Calculated properties

Formula, Space group, Case, Theory, Remark, V/N [Å3/atom], experiment
shandite-type In2Ni3Se2, -, [1-100] axis strained uniaxially by +0.5%, GGA-PBEsol, -, 16.6, -
INiO6Rb, "P312, #149", -, LC-ωPBE, -, 15.0, -
Ta4W, I4/m, -, GGA-PBEsol, -, 17.2, -
Ta4AlPb, I422, -, HSE, -, 18.6, -
AgAlPdZn, "F-43m, #216", -, r²SCAN, -, 14.8, -
Au3Bi2KRb2, "R-3m, #166", -, SOGGA, -, 31.5, -
InPd2Te, "P-6m2, #187", -, r²SCAN, -, 20.7, -
C9H5N, "P-1, #2", -, r2SCAN+D3(BJ), -, 10.8, "volume = 11.28 Å³/atom (120 K, diffraction)"
I5RbZn2, "C2, #5", -, r²SCAN, -, 42.1, -
AsPdRh, "P-62m, #189", [0001] axis strained uniaxially by +1%, GGA-PBEsol, -, 14.6, -
Ba2CoMg4Pt, "Pm, #6", -, GGA-PBEsol, -, 25.1, -
AuLi2, "Immm, #71", -, GGA-PBEsol, doubtful, 14.8, -
Pb3SeTe2, "I4/mmm, #139", -, WC, -, 31.7, -
CuFeSi, "Cmcm, #63", 8 GPa, r²SCAN, -, 11.1, -
RhSi, C2/m, -, GGA-PBEsol, -, 12.9, RhSi (P21/c): volume = 13.04 Å³/atom (diffraction)
CoRhSiTi, "Cmmm, #65", 2.5 GPa, r²SCAN, -, 12.5, -
B3Zr2, "Cmcm, #63", [001] axis strained uniaxially by +1%, HSE, -, 11.5, -
CuInNi2, "I-4m2, #119", -, GGA-PBEsol, -, 12.8, -
AlFe2Zn, "I4/mmm, #139", ferromagnetically ordered, BEEF-vdW, -, 12.9, -
ordered Cd0.25Hg0.25Zn0.5Te, "Pm, #6", "(001) biaxial strain, ε = +1.2%", HSE, -, 32.5, -
Se3Te5VW3, "P3m1, #156", -, r2SCAN+rVV10, -, 23.9, -
TaMo2, Fd-3m, -, EAM (force field), -, 17.3, -
Al2F3, C2/m, -, AM05, -, 17.4, -
Mn2Pt3Ni3, Cm, -, r²SCAN, not the ground state, 13.5, -